orthorhombic Ag2VI3O11 in Pbca by GGA-PBE → a 7.198 Å, cell length b 35.707 Å, c-axis length 8.130 Å
rutile tin dioxide in P4_2/mnm by DFT-LDA (remark: the highest of several in any direction) → zone-center LO phonon frequency 733 cm⁻¹
trigonal SrCd2Sb2 in P-3m1 by PBE0 → volume 30.8 Å3/atom [experimental value: volume 30.04 Å³/atom (diffraction)]
chalcopyrite cadmium germanium arsenide by r²SCAN → a 5.984 Å, c-axis length 11.313 Å [experimental value: a = 5.943, c = 11.217 Å (chalcopyrite, 298 K)]
Ba2NiWO6 in Fm-3m by PBE+U → volume 13.6 Å3/atom [experimental value: volume 13.12 Å³/atom (diffraction)]
ZnTe in F-43m, on the r2SCAN+rVV10 structure by CAM-B3LYP → calculated bandgap energy 4.68 eV [experimental value: band gap 2.26 eV]
tetragonal Pb2MnO4 in P-42_1c by LAK → spin moment of manganese 2.56 μB
platinum by DFT-LDA → bulk modulus 308 GPa [experimental value: bulk modulus 278.3 GPa (300 K)]